Simulation summary

[PET-OMat-S (machine-learned potential)] Hf8Al4CN3 (P-3m1): Hill-averaged shear modulus GH = 94.44 GPa, Young's modulus (Voigt–Reuss–Hill average) = 233.2 GPa, elastic constant C11 = 269.0 GPa, elastic constant C12 = 71.10 GPa, elastic constant C13 = 97.81 GPa, elastic constant C33 = 245.1 GPa
[rigid-ion Morse (force field)] SrTiO3 (R3m, rhombohedral), biaxially strained by +2.25% in the (11-20) plane (remark: doubtful): V/N = 12.5 Å^3/atom; vs measured: unstrained SrTiO3 (Pm-3m): volume 11.91 Å³/atom (diffraction)